Computed values

crystal, space group, system, experimental value, theory, remark, result
HfZrPb2O6, "R3m, No. 160", -, -, DFT (r2SCAN), -, theoretical smallest direct gap 3.539 eV
Li3AlAs2Mo2O14, "P-1, No. 2", uniaxially strained by -1.2% along [001], "unstrained Li3AlAs2Mo2O14 (P-1): volume 11.31 Å³/atom (298 K, diffraction)", SevenNet-0+D3(BJ) (machine-learned potential), -, volume 11 Å³ per atom
Fe3Mo3Ge2, "Pmmm, No. 47", uniaxially strained by -3% along [100], -, DFT (PBE), -, volume 14 Å³ per atom
Mn2Ni4ZnSi, R-3m, -, -, optB88-vdW, -, density of states within about 0.2 eV of the Fermi level 0.629 states/eV per atom; spin polarisation near the Fermi level -23.42 %; largest spin moment on one atom 3.211 μB
Sb4PO4I, "C2/m, No. 12", -, -, DFT (r2SCAN), -, volume 19 Å³ per atom
TiGeSi, "F222, No. 22", -, -, DFT (PBEsol), -, volume 15 Å³ per atom
ZnSe, -, -, "band gap 2.69 eV (bulk, UV-Vis absorption)", GW (G₀W₀@PBEsol), -, theoretical band gap 2.3 eV
Ti2La2O7 pyrochlore, -, "(001) in-plane biaxial strain of +2%, no out-of-plane cell relaxation", -, DFT (r2SCAN), without LO-TO splitting, top optical phonon 686 cm⁻¹
PbSi9, I-4, +3.6% shear strain between [110] and [001], -, GFN1-xTB (tight binding), -, theoretical band gap 0.2 eV
Ta2NiO6, "P-1, No. 2", -, -, hybrid DFT (HSE06), -, theoretical band gap 4.1 eV
MoSeTe, "R3m, No. 160", "(0001) in-plane biaxial strain of +2.4%, no out-of-plane cell relaxation", -, PBE+D3(BJ), -, "energy relative to the unstrained cell 13.80 meV/atom; mean in-plane stress, positive in tension 4.254 GPa"
Ga4CuRu, "Pmmm, No. 47", +1.5% biaxial strain parallel to (001), -, DFT (r2SCAN), -, density of states within about 0.2 eV of the Fermi level 0.335 states/eV per atom
cubic SrRuO3, Pm-3m, -, "SrRuO3 (Pnma): ordered moment 1.4 μB (for Ru, neutron powder diffraction)", DFT (r2SCAN), -, density of states at the Fermi level 0.224 states/eV per atom; spin polarisation near the Fermi level -65.75 %; largest spin moment on one atom 1.165 μB
RuZrN2, "P4/mmm, No. 123", constrained to the ZrCrN2 lattice, -, DFT (PBE), -, theoretical band gap 0.0 eV
PdSr4O6, "R-3c, No. 167", -, -, DFT (PBE), -, volume 15 Å³ per atom
Al4Ni2PtCo, "I4/mmm, No. 139", -1% biaxial strain parallel to (001), -, SevenNet-l3i5 (machine-learned potential), -, volume 13 Å³ per atom
GaCu2Ag3Ni2, "Pmmm, No. 47", -, -, DFT-LDA, -, density of states at the Fermi level 0.312 states/eV per atom
LaOCl, "P4/nmm, No. 129", constrained to the YOCl lattice, -, DFT (r2SCAN), -, lowest optical phonon at the zone centre (negative if imaginary) 132.9 cm⁻¹; mean electronic relative permittivity 4.375; long-wavelength refractive index (mean over directions) 2.091; birefringence (extraordinary less ordinary index) -0.020
Ta3HfO8, "R-3, No. 148", at a pressure of 4.5 GPa, -, DFT (PBEsol), -, volume 11 Å³ per atom
NbSi5C6, "P3m1, No. 156", -1.6% biaxial strain parallel to (0001), -, DFT (r2SCAN), -, volume 11 Å³ per atom
VWTaTiC2, "Pm, No. 6", uniaxially strained by +0.75% along [100], -, DFT (r2SCAN), -, longest distance from V to its first shell of neighbours 2.101 Å; mean transverse strain -0.159 %
In4TeSe2S, "P3m1, No. 156", "ordered, space group P3m1, 0% unlike pairs", -, PET-OMat-S+D3(BJ) (machine-learned potential), -, volume 30 Å³ per atom
AlInSbAs, "Pmm2, No. 25", -, -, PET-MAD-S 1.6 (machine-learned potential), -, energy of formation -0.3 eV per atom
CdRbI3, "P63mc, No. 186", -, -, PET-OMAD-S+D3(BJ) (machine-learned potential), -, elastic constant C11 36.72 GPa; elastic constant C12 14.81 GPa; elastic constant C13 8.94 GPa; elastic constant C33 24.03 GPa; elastic constant C44 -11.19 GPa
V3C2F, "P-4m2, No. 115", -, -, DFT (PBE), -, net moment 0.3 μB per atom
Ti5TlS8, "C2/m, No. 12", -2.4% biaxial strain parallel to (001), -, DFT (r2SCAN), -, longest distance from S to its first shell of neighbours 2.510 Å; strain normal to the (001) plane 2.070 %
CaSnS2, R-3m, -, -, DFT (PBEsol), -, volume 23 Å³ per atom
Ti2N2O, Cmc21, -, -, DFT (PBE), -, lowest optical phonon at the zone centre (negative if imaginary) 114.0 cm⁻¹
ordered W0.5Mo0.5Pt, "Pm, No. 6", uniaxially strained by +4.5% along [001], -, DFT (PBE), -, density of states within about 0.2 eV of the Fermi level 0.773 states/eV per atom
Ta3Ba2KO9, "P-3m1, No. 164", -, -, DFT (PBEsol), -, density 8.356 g/cm³; mean distance to the nearest neighbour 2.184 Å; lattice constant a 5.723 Å; lattice constant c 7.012 Å; mean distance from the Ta site to its 6 nearest neighbours 2.024 Å
ordered Sn0.75Si0.25O2, "Cmmm, No. 65", uniaxially strained by +2% along [001], -, DFT (PBE), -, mean electron mass 0.18 electron masses
ZrTi3Si4, Pm, +1.5% shear strain between [001] and [010], -, DFT (PBE), -, mean distance to the nearest neighbour 2.510 Å; shortest distance from Zr to its first shell of neighbours 2.638 Å; longest distance from Zr to its first shell of neighbours 2.873 Å